Calculated properties

Task: estimate the r²SCAN+D3(BJ) result for CdPbSeTe (P3m1).
Answer: length of lattice vector a 4.365 angstrom, c 16.40 angstrom, density 6.457 g cm⁻³, mean NN distance 2.803 angstrom, shortest bond length from Pb to its first coordination sphere 2.840 angstrom and first-shell Pb bond distance (max.) 3.024 angstrom

Q: What does DFT-HSE06 give for NiGeO$_3$ (R3c) (remark: not the ground state)?
A: The formation energy from the elements is -1.57 eV atom⁻¹.

Q: What does DFT-r2SCAN give for ordered Ge$_{0.5}$Si$_{3.5}$C (R3m) (at 4 gigapascals)?
A: The V/N is 15.8 Å3/atom.

Q: What does DFT-HSE06 give for gallium germanium telluride (C2/m) (uniaxially strained by +2.25% along [100])?
A: The calculated E$_g$^dir is 0.643 eV.

Q: What does PET-OMAD-S (machine-learned potential) give for Mg$_2$SnS$_3$ (P-3m1)?
A: The V/N is 19.5 Å3/atom.

Task: estimate the r²SCAN+D3(BJ) result for nitrogen (P4$_2$/mnm) (at 1 gigapascals) (remark: without LO-TO splitting).
Answer: ω$_{max}$(Γ) 2417 cm⁻¹
Measurements on N2 (Pa-3) at ambient pressure find a highest zone-centre phonon of 2328 cm⁻¹ (Raman).

Q: What does DFT-PBEsol give for Ni2Ga2Sn (P-3m1) (-1.5% biaxial strain in the (0001) plane)?
A: The V/N is 14.8 Å3/atom.

Task: estimate the HSEsol result for Y$_6$LuScO$_2$ (Fm-3m).
Answer: V/N 22.8 Å3/atom

Q: What does DFT-HSE06 give for Mg$_3$Sc$_3$Au$_2$ (P-62m)?
A: The V/N is 21.6 Å3/atom.

Task: estimate the optPBE-vdW result for Ba$_2$LuPO$_6$ (Fm-3m) (+1.6% (001) biaxial strain) (remark: without LO-TO splitting).
Answer: ω$_{max}$(Γ) 701 cm⁻¹

Q: What does DFT-PBEsol give for RuAu (P-3m1) (remark: without LO-TO splitting)?
A: The ω$_{max}$(Γ) is 296 cm⁻¹.

Q: What does r²SCAN+D3(BJ) give for Mg$_4$ZnCdO$_6$ (C2/m)?
A: The CBM effective mass is 0.31 m_e.